First-principles data

* Co9In2Ga8 (space group P4/mmm): r²SCAN atomic volume 12.7 Å³/atom
* calcium manganese oxide Ca4MnO5 (space group Cm): r²SCAN+U E_f -2.97 eV/atom
* cubic SrNbO3: HSE E_f -2.88 eV/atom
* ZrMnFePt5 (space group I4mm): r²SCAN E_f -0.79 eV/atom
* OsTeSe (space group Pmn2_1): r²SCAN atomic volume 20.9 Å³/atom
* Cr3VS4 (space group P-1): r²SCAN mass density 4.30 g/cm^3, cohesion energy 4.33 eV/atom, D(E_F) 0.281 per eV per atom
* manganese cobalt phosphide MnCo4P (space group Pmn2_1): r²SCAN magnetic moment per atom 1.68 Bohr magnetons per atom
* Rb2PtI6 (space group Fm-3m): r²SCAN atomic volume 40.9 Å³/atom [observed: volume = 39.20 Å³/atom (diffraction)]
* FeI2 (space group C2/m), double counting: following, kelvin: 600: PBEsol+DMFT at 600 K, paramagnetic DMFT band gap in the paramagnetic phase 2.6 eV, DMFT long-time local moment along one axis in the paramagnetic state, maximum over sites 3.9 μB, largest instantaneous local magnetic moment along one axis from DMFT 3.89 μB
* NaTl3 intermetallic (space group Pm-3m): linear response in PBEsol electron-phonon coupling strength 1.29
* calcium bismuth chloride CaBiCl2 (space group R-3m): r²SCAN+rVV10 atomic volume 31.1 Å³/atom
* barium lead titanium oxide Ba2PbTiO6 (space group P4mm): r²SCANh E_f -2.66 eV/atom
* Rb2PdC2 (space group P-3m1), compare: mixture: GGA-PBEsol band gap calculated with the PBEsol functional 1.50 eV [observed: optical gap = 2.77 eV (at the absorption edge's inflection point, at an unstated temperature, by diffuse reflectance, on a powder)]
* zinc metavanadate (ZnV2O6) (space group P-1): r²SCAN atomic volume 24.4 Å³/atom [observed: ZnV2O6 (C2): volume = 11.07 Å³/atom (diffraction)]
* Zr6FeNi2 intermetallic (space group I4/mcm): GGA-PBE magnetic moment per atom 0.00 Bohr magnetons per atom
* Co3BO6 (space group P2_1): r²SCAN+U K_0 210 GPa